Computed values

When VPt2 (Immm) is measured, the volume is 14.39 Å³/atom (diffraction). According to DFT (PBE), MoPt2-type VPt2 (Immm) has a volume per atom of 14.7 A^3/atom. Experimentally, NbNi3 (Pmmn) has a volume of 12.44 Å³/atom (diffraction). At the r2SCAN-L level, NbNi3 (Pmmn) shows a volume per atom of 12.2 A^3/atom.